SrNbO3 in Pnma, #62 by phonons alone in r²SCAN, at 300 K → electron MFP at 300 K (r²SCAN, incl. SOC correction if any) 14.1 nm, phonon-limited electrical resistivity at 300 K 10.99 uOhm cm [lab value: SrNbO3 (Pnma): resistivity = 38 μΩ cm (film, 295 K, van der Pauw)]
Ti4N5 in I4/m, #87 by phonons alone in r²SCAN, at 300 K → electron MFP at 300 K (r²SCAN, incl. SOC correction if any) 2.9 nm, phonon-limited electrical resistivity at 300 K 78.27 uOhm cm
trigonal BaSi2 in P-3m1, #164 by phonons alone in r²SCAN, at 300 K → electron MFP at 300 K (r²SCAN, incl. SOC correction if any) 9.1 nm, phonon-limited electrical resistivity at 300 K 32.03 uOhm cm
CaCo2Si2 in I4/mmm, #139 by phonons alone in r²SCAN, at 300 K → electron MFP at 300 K (r²SCAN, incl. SOC correction if any) 14.7 nm, resistivity due to phonon scattering at 300 K, calculated with the r2SCAN functional and any correction for spin-orbit interaction 11.53 uOhm cm
HfNbC2 in R-3m, #166 by the Boltzmann equation for a metal (on r²SCAN's electron-phonon coupling, with PBEsol's spin-orbit correction) → electron MFP at 300 K (r²SCAN, incl. SOC correction if any) 5.0 nm, phonon-limited electrical resistivity at 300 K 21.97 uOhm cm, electrical resistivity of a square nanowire 8 nm wide at 300 K (r2SCAN, with any SOC correction) 34.9 uOhm cm, r2SCAN Drude scattering time τ of electrons at 300 K, including any SOC correction 6.5 fs, resistivity anisotropy ρ_max/ρ_min (r2SCAN, with any spin-orbit correction) 1.14, minimum over directions of the phonon-limited resistivity ρ at 300 K (r2SCAN, with SOC correction if any) 20.13 uOhm cm
Ca2Pd2Ge in Fdd2, #43 by phonons alone in r²SCAN, at 300 K → electron MFP at 300 K (r²SCAN, incl. SOC correction if any) 9.5 nm, phonon-limited electrical resistivity at 300 K 74.02 uOhm cm
TaMoC in C2/m by the Boltzmann equation for a metal (on r²SCAN's electron-phonon coupling, with PBEsol's spin-orbit correction) → electron MFP at 300 K (r²SCAN, incl. SOC correction if any) 8.4 nm, phonon-limited electrical resistivity at 300 K 18.45 uOhm cm, electrical resistivity of a square nanowire 8 nm wide at 300 K (r2SCAN, with any SOC correction) 29.8 uOhm cm, r2SCAN Drude scattering time τ of electrons at 300 K, including any SOC correction 13.4 fs, resistivity anisotropy ρ_max/ρ_min (r2SCAN, with any spin-orbit correction) 1.59, minimum over directions of the phonon-limited resistivity ρ at 300 K (r2SCAN, with SOC correction if any) 14.54 uOhm cm
Pt2InBi in P-6m2, #187 by the Boltzmann equation for a metal (on r²SCAN's electron-phonon coupling, with PBEsol's spin-orbit correction) → electron MFP at 300 K (r²SCAN, incl. SOC correction if any) 8.5 nm, resistivity due to phonon scattering at 300 K, calculated with the r2SCAN functional and any correction for spin-orbit interaction 16.03 uOhm cm, electrical resistivity of a square nanowire 8 nm wide at 300 K (r2SCAN, with any SOC correction) 23.1 uOhm cm, r2SCAN Drude scattering time τ of electrons at 300 K, including any SOC correction 9.1 fs, ratio of the largest to the smallest principal resistivity 2.58, phonon contribution to the resistivity at T = 300 K along the best-conducting axis 12.75 uOhm cm
9R Li by phonons alone in r²SCAN, at 300 K → electron MFP at 300 K (r²SCAN, incl. SOC correction if any) 11.5 nm, resistivity due to phonon scattering at 300 K, calculated with the r2SCAN functional and any correction for spin-orbit interaction 9.13 uOhm cm
MgTi3N4 in Cmmm, #65 by phonons alone in r²SCAN, at 300 K → electron MFP at 300 K (r²SCAN, incl. SOC correction if any) 3.9 nm, phonon-limited electrical resistivity at 300 K 29.32 uOhm cm
HfIrSi in Pnma, #62 by the Boltzmann equation for a metal (on r²SCAN's electron-phonon coupling, with PBEsol's spin-orbit correction) → electron MFP at 300 K (r²SCAN, incl. SOC correction if any) 1.6 nm, phonon-limited electrical resistivity at 300 K 141.29 uOhm cm, electrical resistivity of a square nanowire 8 nm wide at 300 K (r2SCAN, with any SOC correction) 133.2 uOhm cm, r2SCAN Drude scattering time τ of electrons at 300 K, including any SOC correction 5.0 fs, resistivity anisotropy ρ_max/ρ_min (r2SCAN, with any spin-orbit correction) 1.43, minimum over directions of the phonon-limited resistivity ρ at 300 K (r2SCAN, with SOC correction if any) 118.54 uOhm cm
C49 HfSi2 by the Boltzmann equation for a metal (on r²SCAN's electron-phonon coupling, with PBEsol's spin-orbit correction) → electron MFP at 300 K (r²SCAN, incl. SOC correction if any) 13.4 nm, phonon-limited electrical resistivity at 300 K 18.20 uOhm cm, electrical resistivity of a square nanowire 8 nm wide at 300 K (r2SCAN, with any SOC correction) 30.9 uOhm cm, r2SCAN Drude scattering time τ of electrons at 300 K, including any SOC correction 18.1 fs, resistivity anisotropy ρ_max/ρ_min (r2SCAN, with any spin-orbit correction) 3.18, minimum over directions of the phonon-limited resistivity ρ at 300 K (r2SCAN, with SOC correction if any) 12.85 uOhm cm [lab value: resistivity = 50 μΩ cm (295 K)]
Nb3Al2C in P4_132, #213 by phonons alone in r²SCAN, at 300 K → electron MFP at 300 K (r²SCAN, incl. SOC correction if any) 5.2 nm, resistivity due to phonon scattering at 300 K, calculated with the r2SCAN functional and any correction for spin-orbit interaction 71.83 uOhm cm
Sc4Ga2O in I4/mmm, #139 by phonons alone in r²SCAN, at 300 K → electron MFP at 300 K (r²SCAN, incl. SOC correction if any) 13.0 nm, resistivity due to phonon scattering at 300 K, calculated with the r2SCAN functional and any correction for spin-orbit interaction 63.90 uOhm cm
TlCu4S3 in P4/mmm by the Boltzmann equation for a metal (on r²SCAN's electron-phonon coupling, with PBEsol's spin-orbit correction) → electron MFP at 300 K (r²SCAN, incl. SOC correction if any) 2.9 nm, resistivity due to phonon scattering at 300 K, calculated with the r2SCAN functional and any correction for spin-orbit interaction 101.25 uOhm cm, electrical resistivity of a square nanowire 8 nm wide at 300 K (r2SCAN, with any SOC correction) 101.2 uOhm cm, Drude scattering time τ at 300 K 10.0 fs, resistivity anisotropy ρ_max/ρ_min (r2SCAN, with any spin-orbit correction) 5.02, minimum over directions of the phonon-limited resistivity ρ at 300 K (r2SCAN, with SOC correction if any) 74.23 uOhm cm
BaPtIn2 in Cmcm, #63 by the Boltzmann equation for a metal (on r²SCAN's electron-phonon coupling, with PBEsol's spin-orbit correction) → electron MFP at 300 K (r²SCAN, incl. SOC correction if any) 7.5 nm, phonon-limited electrical resistivity at 300 K 33.43 uOhm cm, electrical resistivity of a square nanowire 8 nm wide at 300 K (r2SCAN, with any SOC correction) 52.5 uOhm cm, r2SCAN Drude scattering time τ of electrons at 300 K, including any SOC correction 11.5 fs, resistivity anisotropy ρ_max/ρ_min (r2SCAN, with any spin-orbit correction) 1.39, minimum over directions of the phonon-limited resistivity ρ at 300 K (r2SCAN, with SOC correction if any) 29.12 uOhm cm